Computed values

NaBrF<sub>2</sub> (P6<sub>3</sub>/mmc) / HSE06 / computed energy band gap 3.2 eV
HgGa<sub>2</sub>Se<sub>2</sub> (C2/m) / HSE06 / computed energy band gap 1.8 eV
ordered Rb<sub>1.5</sub>K<sub>0.5</sub>S (P-4m2) / DD-PBE0 / computed energy band gap 4.2 eV
BP (P6<sub>3</sub>/mmc), at 2 gigapascals / PBEsol / computed energy band gap 0.0 eV; vs observed: BP (sphalerite) at ambient pressure: band gap 2.1 eV (298 K, approximate)
CsZnInBr<sub>6</sub> (P312) / LDA / computed energy band gap 2.6 eV
Fe<sub>2</sub>AlSi (P4/mmm), -3.6% biaxial strain in (100), no Poisson relaxation / HSE06 / computed energy band gap 0.0 eV
Pb<sub>2</sub>In<sub>2</sub>O<sub>5</sub> (P4/mmm), with the lattice vectors of Ba<sub>2</sub>In<sub>2</sub>O<sub>5</sub> / HSE06 / computed energy band gap 2.0 eV
BAs (R-3m) / r²SCAN+rVV10 / computed energy band gap 0.5 eV; vs observed: BAs (zincblende, F-43m): band gap 1.82 eV
rhombohedral BaTiO<sub>3</sub>, ε_[11-20] = +1.5%, uniaxial / DD-PBE0 / computed energy band gap 3.7 eV; vs observed: unstrained BaTiO3 (perovskite, P4mm): band gap 3.3 eV (approximate)
SrSeO<sub>4</sub> (I4<sub>1</sub>/a), -2.25% biaxial strain in (001), no Poisson relaxation / HSE06 / computed energy band gap 6.0 eV
Zn<sub>2</sub>GaPN<sub>4</sub> (I-4), biaxial ε<sub>∥</sub> = +2%, (001) plane / M06-SX / computed energy band gap 4.1 eV
RbC<sub>2</sub>N<sub>2</sub>Br (C2/m), -2.25% biaxial strain in (001), no Poisson relaxation / evGW@r²SCAN / computed energy band gap 9.2 eV
AuCuInGaTe<sub>3</sub>Se (P1) / HSE06 (remark: doubtful: this method may have relaxed the cell to another structure than the given one) / computed energy band gap 0.7 eV
ordered Rb<sub>0.5</sub>Cs<sub>0.25</sub>K<sub>0.25</sub>AgSe (C2/m), with the lattice vectors of Rb<sub>2</sub>CsKAg<sub>4</sub>Te<sub>4</sub> / HSE06 / computed energy band gap 0.9 eV
ordered CaSn<sub>0.5</sub>Ge<sub>0.5</sub>Te<sub>2</sub> (P2/m) / GW (G₀W₀@HSE06) / computed energy band gap 1.8 eV
Mo3Si4Ge2 (C2) / HSE06 / computed energy band gap 0.5 eV
Ga4AlBN6 (R3), at 2 GPa / DD-PBE0+SOC / computed energy band gap 4.4 eV
ordered K<sub>1.5</sub>Rb<sub>0.5</sub>GeAs<sub>2</sub> (Cm), ε_[100] = -2%, uniaxial / DD-r²SCANH / computed energy band gap 2.0 eV
Ga<sub>5</sub>N<sub>2</sub>PSbAs (Cm) / r2SCAN / computed energy band gap 0.0 eV
MgGeAs<sub>2</sub> (I-42d) / evGW0@r²SCAN / computed energy band gap 1.7 eV
Cu<sub>2</sub>Al (Cmcm) / HSE06 / computed energy band gap 0.0 eV
AgB (P-3m1), with the lattice vectors of PtB / TM / computed energy band gap 0.0 eV
Mg3N2 (P63/mmc), -1.5% biaxial strain in the (0001) plane / PBEsol / computed energy band gap 1.4 eV; vs observed: unstrained Mg3N2 (Ia-3): band gap 2.8 eV
NiAs-type SnCu (P6<sub>3</sub>/mmc), shear strain of +3% between the [0001] and [11-20] directions / HSE06 / computed energy band gap 0.0 eV
KB<sub>3</sub>S<sub>5</sub> (P1), ε_[010] = +2.4%, uniaxial / GW (G₀W₀@HSE06) / computed energy band gap 4.8 eV
MgZn2SeTe2 (P3m1), +3.6% uniaxial strain along [0001], other dimensions held / MS-PBEl / computed energy band gap 0.7 eV
Ag<sub>3</sub>PSe<sub>4</sub> (Pmn2<sub>1</sub>) / HSEsol / computed energy band gap 1.3 eV
MgLi<sub>4</sub>P<sub>2</sub> (P4<sub>2</sub>/mnm) / HSE06 / computed energy band gap 0.7 eV
CaMnF6 (R-3), +1.5% biaxial strain in the (0001) plane / r2SCAN / computed energy band gap 3.6 eV
PtPdTe4 (P-3m1) / HSE06 / computed energy band gap 0.0 eV
COTe (R3m) / r²SCAN+rVV10 / computed energy band gap 2.9 eV
Sc<sub>2</sub>Pd<sub>2</sub>Zn (Immm) / r²SCAN+rVV10 / computed energy band gap 0.0 eV